CsCNO [Pnma, No. 62], (100) facet, 7.8 Å film
functional: PBE
ionization potential: 5.53 eV

Zn6SSe5 [P3m1, No. 156]
functional: LDA
calculated maximum gap around the Fermi energy: 1.222 eV
calculated energy separation between the highest filled and lowest empty states: 1.222 eV

In4N3Sb [Pmm2, No. 25]
functional: PBEsol+D3(BJ)
remark: doubtful: it includes the strain energy of another functional's geometry
heat of formation: 0.13 eV/atom

NaTi2O3 [P-3m1], F substituting for O (6-fold site), 16.7% F
functional: PBE
lattice parameter a: 3.032 angstrom
c lattice constant: 8.255 angstrom
doped-site bond distance d_avg, averaged over the 6 nearest neighbours: 2.400 angstrom
change in average atomic volume: 3.989 %

ZrSiC2 [R3m, No. 160], substitutional Al impurity at the Si site (Al_Si), 1 in 7
functional: r²SCAN
lattice parameter a: 3.331 angstrom
c lattice constant: 16.85 angstrom
doped-site bond distance d_avg, averaged over the 4 nearest neighbours: 2.115 angstrom
change in average atomic volume: 1.021 %

FePtNi [P3m1, No. 156], (11-20) facet, 6.6 Å film
functional: EAM (force field)
surface energy γ: 2.46 J m⁻²

In2AlAs2Sb [P3m1, No. 156], substitutional Si impurity at the Al site (Si_Al), 1 in 4
functional: r²SCAN
lattice parameter a: 4.342 angstrom
c lattice constant: 10.59 angstrom
doped-site bond distance d_avg, averaged over the 4 nearest neighbours: 2.585 angstrom
change in average atomic volume: 0.247 %

LiMg2Pt [Fm-3m, No. 225], (110) facet, 11.3 Å film
functional: LDA
electronic DOS in a window of about ±0.2 eV centered on the Fermi energy: 0.400 states/eV per atom

InVO4 [Cmcm]
functional: r²SCAN
calculated maximum gap around the Fermi energy: 3.395 eV
calculated energy separation between the highest filled and lowest empty states: 3.395 eV

MoReS3Se [P3m1, No. 156], substitutional P impurity at the Se site (P_Se), under -3% of biaxial strain in the (0001) plane, 1 in 4
functional: PBE+D3(BJ)
lattice parameter a: 3.041 angstrom
c lattice constant: 12.48 angstrom
doped-site bond distance d_avg, averaged over the 3 nearest neighbours: 2.451 angstrom
change in average atomic volume: -1.097 %

AuCuSb2 [P-3m1, No. 164], (10-10) facet, 3.8 Å film
functional: PBEsol
remark: doubtful: it includes the strain energy of another functional's geometry
surface energy γ: 0.43 J m⁻²

Hf3Ta5C5 [Cm]
functional: PBE
remark: doubtful: it includes the strain energy of another functional's geometry
alloy formation enthalpy from the R-3m parent compounds Hf8C5 and Ta8C5: -17.29 meV/atom

EuGe2-type calcium disilicide [P-3m1, No. 164], (11-20) facet, 5.8 Å film
functional: LDA
E_vac − E_F: 4.23 eV

Janus SnSSe [P3m1, No. 156], ultrathin sheet, 3 layers
functional: LDA
CBM effective mass: 0.34 m_e

SeS3 [P3121, No. 152]
functional: PET-MAD-S 1.6+D3(BJ) (machine-learned potential)
ΔH_mix from the P3121 end members Se and S: 25.05 meV/atom

Zn3SnTe4 [Pm-3m, No. 221]
functional: PBEsol
bulk modulus: 59 GPa

AuCd-type MoPt
functional: PBE
lattice parameter a: 4.497 angstrom
lattice parameter b: 2.746 angstrom
c lattice constant: 4.962 angstrom
mass density: 15.77 g cm⁻³
average nearest-neighbor distance ⟨d_NN⟩: 2.746 angstrom
shortest nearest-neighbor distance: 2.746 angstrom
measured: a = 4.475, b = 2.729, c = 4.914 Å (on the paper's own axes); MoPt (phase not stated): density 15.7 g/cm³ (approximate)

Rb2K2Al3GaH16 [C2/m]
functional: PBEsol
heat of formation: -0.14 eV/atom

Pt3TeSSe4 [Cm, No. 8], neutral Te antisite on the Se site (Te_Se) (site 4 of 4), 27-atom cell
functional: LDA
electronic DOS in a window of about ±0.4 eV centered on the Fermi energy: 0.255 states/eV per atom

InGaNAs [P3m1, No. 156], (11-20) facet, 7.6 Å film
functional: LDA
E_vac − E_CBM: 4.88 eV

MoNbS2Se2 [P-6m2], Cl substituting for Se, 25% Cl
functional: PBE+D3(BJ)
lattice parameter a: 3.274 angstrom
c lattice constant: 12.19 angstrom
doped-site bond distance d_avg, averaged over the 3 nearest neighbours: 2.542 angstrom
change in average atomic volume: -1.152 %

rock salt tin selenide [Fm-3m, No. 225], (110) facet, 12.6 Å film
functional: r²SCAN
ionization potential: 4.53 eV
measured: SnSe (orthorhombic (GeS-type, Pnma)): ionisation energy 4.92 eV ((100) face, XPS secondary cut-off)

LaPd2Sb2 [P4/nmm], (100) surface, 9.3 Å film
functional: r²SCAN
E_vac − E_F: 4.20 eV

Li2VAlO4, (100) film, about 10 Å thick (on the ordered crystal's own axes), with Cr for the outermost V
functional: PBEsol
net magnetic moment μ: 0.30 Bohr magnetons per atom

SnPbGe2Se4 [P4/mmm, No. 123]
functional: PBEsol
remark: doubtful: the cell and its end members may not have kept one structure
alloy formation enthalpy from the Pm-3m parent compounds SnPb3Se4 and SnGe3Se4: 39.78 meV/atom

In3AsP2 [P4mm]
functional: PBE+D4
electronic DOS in a window of about ±0.4 eV centered on the Fermi energy: 0.382 states/eV per atom

GeSi3 [Fmm2], (100) surface, 9.7 Å film, hydrogen-capped
functional: LDA
ionization potential: 4.51 eV

ordered In0.5Al0.25Ga0.25N [Pm, No. 6]
functional: GFN1-xTB (tight binding)
V/N: 14.8 Å3/atom

CoCu [P-6m2, No. 187], (11-20) facet, 8.6 Å film
functional: PBEsol
surface energy γ: 2.33 J m⁻²

tetragonal Zr2Fe, neutral Fe interstitial (Fe_i), 24-atom cell, Fe-rich
functional: r2SCAN+rVV10
remark: doubtful: it includes the strain energy of another functional's geometry
formation enthalpy: 1.38 eV

low cristobalite (silica), substitutional Sb impurity at the Si site (Sb_Si), 25% Sb
functional: r²SCAN
net spin magnetization integrated over the cell: 1 μ_B
largest on-site spin moment: 0.225 μ_B

ZrNiGe2 [Pmn21]
functional: RPBE
remark: doubtful: it includes the strain energy of another functional's geometry
heat of formation: -0.39 eV/atom